Compound, Symmetry, Case, Theory, Remark, Result, measured
CuZnO2, R-3m, under 12 GPa pressure, r2SCAN, -, net magnetic moment 0.25 μB per atom, -
Ba2TiSnO6, P4/mmm, "uniaxial [001] strain of +2.4%, laterally clamped", HSEsol, -, calculated smallest direct gap 3.104 eV, -
wurtzite MgO, P63mc, +1.8% shear strain between [1-100] and [0001], GW (G0W0 from PBE), -, calculated smallest direct gap 5.494 eV, "unstrained MgO (rock-salt, Fm-3m): band gap 7.8 eV (approximate)"
VPtTe4, P2/m, under 8 GPa pressure, PBEsol, -, net magnetic moment 0.26 μB per atom, -
InGaAsP, Pmm2, -, PBEsol, -, bulk modulus 67 GPa, -
SnSi2Ge3, P3m1, (0001)-plane biaxial strain: +0.5%, optB88-vdW, -, density of states within about 0.2 eV of the Fermi level 0.035 states/eV per atom, -
Al2AsP, P3m1, -, GW (G0W0 from PBE), -, calculated band gap 2.42 eV, -
GaInBN3, P3m1, -, PBE, -, hole mass (harmonic mean over directions) 0.383 m_e, -
Ca2MgOsO6, Fm-3m, in the unit cell of Sr2MgOsO6, PBEsol, -, mean distance to the nearest neighbour 2.100 Å; mean distance from the Ca site to its 12 nearest neighbours 2.781 Å, -
PbHfTa2Se8, Cm, in the unit cell of PbTiTa2Se8, HSE06, "doubtful: the step to a band edge, which was taken from another method's bands, may not hold here", calculated smallest direct gap 0.859 eV, -
In2SeS, P-6m2, -, PBE+D3(BJ), -, mean electron effective mass 0.10 electron masses, -
SrCaTi2O6, Cmcm, "+2% biaxial strain in the (001) plane, other dimensions held", PBE, -, mean distance to the nearest neighbour 2.109 Å; shortest distance from O to its first shell of neighbours 1.979 Å; longest distance from O to its first shell of neighbours 2.021 Å, -
Cd2HfSnO6, I4/m, -, MACE-MPA-0 (machine-learned potential), without LO-TO splitting, highest zone-center phonon frequency 795 cm⁻¹, -
InGa2AlO6, R3, +1.12% shear deformation between [0001] and [11-20], PBEsol, -, calculated band gap 2.60 eV, -
ScGa2AlO6, R3, -, PBEsol, -, bulk modulus 208 GPa, -
Co3Cu2, Immm, "ε_[100] = +0.8%, uniaxial", MACE-MPA-0 (machine-learned potential), -, volume 11.4 Å³ per atom, -
rock-salt silicon carbide, -, "ε_[111] = +2.4%, uniaxial", PBE, without LO-TO splitting, highest zone-center phonon frequency 351 cm⁻¹, "unstrained SiC (3-layer polytype, F-43m): highest zone-centre phonon 795 cm⁻¹ (Raman)"
Al2AsSb, P3m1, "ε_[1-100] = +1%, uniaxial", PBE+D3(BJ), -, calculated band gap 0.47 eV, -
Ge3Si5, Cm, "ε_[100] = +3%, uniaxial", PBEsol, -, lattice constant a 13.31 Å; lattice constant b 3.889 Å; lattice constant c 6.712 Å; density 3.484 g/cm³; mean distance to the nearest neighbour 2.376 Å; shortest distance from Si to its first shell of neighbours 2.352 Å, -
InGaSb2, P3m1, (0001)-plane biaxial strain: -3%, PBE, without LO-TO splitting, highest zone-center phonon frequency 204 cm⁻¹, -
HfZrTi2Te8, P2/m, -, PBE+D3(BJ), -, volume 26.7 Å³ per atom, -
CuSn3O4, P4mm, (001)-plane biaxial strain: +1.6%, r2SCAN+D3(BJ), -, calculated band gap 0.00 eV, -
Sn3Si5Ge8, Cm, "ordering with Cm symmetry, 29% of pairs unlike", PET-OMat-S (machine-learned potential), -, volume 24.7 Å³ per atom, -
rock-salt cadmium telluride, Fm-3m, -, PET-OMAD-S (machine-learned potential), -, shear modulus (Hill average) 20.65 GPa; Young's modulus (Hill average) 54.35 GPa; elastic constant C11 103.6 GPa; elastic constant C12 22.10 GPa; elastic constant C44 12.61 GPa; Poisson's ratio (Hill average) 0.316, "CdTe (F-43m): shear modulus 14.2 GPa, Young's modulus 38.4 GPa; CdTe (zincblende, F-43m): Poisson's ratio 0.41"
CuTaO3, R-3c, -, PBEsol, -, volume 11.0 Å³ per atom, -
SnSi5C6, P3m1, (10-10)-plane biaxial strain: -1.5%, PET-MAD-S 1.6 (machine-learned potential), -, volume 11.0 Å³ per atom, -
Mn3AgN, P-4m2, -, PBE, -, net magnetic moment 0.00 μB per atom, -
Cs2SnBr4Cl2, I4/mmm, in the unit cell of Rb2SnBr4Cl2, PBEsol, without LO-TO splitting, highest zone-center phonon frequency 286 cm⁻¹, -
Co4SiGe3, R3, (0001)-plane biaxial strain: +2%, PBE, -, volume 12.4 Å³ per atom, -
CoAuSn8, C222, -, SevenNet-0 (machine-learned potential), -, lowest optical phonon at the zone centre (negative if imaginary) 28.78 cm⁻¹, -
HfVSiGe, Pmm2, (001)-plane biaxial strain: +2.4%, PBEsol, -, "density of states within about 0.2 eV of the Fermi level 0.530 states/eV per atom; energy relative to the unstrained cell 11.25 meV/atom; mean in-plane stress, positive in tension 5.288 GPa", -
Ca2Bi2O5, P21/c, -, PBE, -, density 6.388 g/cm³; mean distance to the nearest neighbour 2.169 Å; lattice constant a 7.283 Å; lattice constant b 6.637 Å; lattice constant c 6.346 Å; β of the conventional cell 101.5 °, Ca2Bi2O5 (P-1): density 6.468 g/cm³ (from XRD lattice parameters)